Calculated properties

Cs2AgInCl2F4 in No. 139
functional: r2SCAN+D3(BJ)
computed energy gap: 2.64 eV

(11-20) wurtzite ZnTe surface, 6.5 Å thick layer
functional: LDA
computed energy gap: 2.26 eV
experiment: ZnTe (P63mc): optical gap = 3.13 eV (nanostructure, 1.5 nm, (11-20) face, UV-Vis absorption)

AlN in No. 187
functional: HSE06@PBE
computed energy gap: 2.98 eV
experiment: AlN (P63mc): band gap = 6.28 eV

Ge2Bi3SbTe8 in Pm, sheet, 1 layer
functional: LDA
computed energy gap: 0.88 eV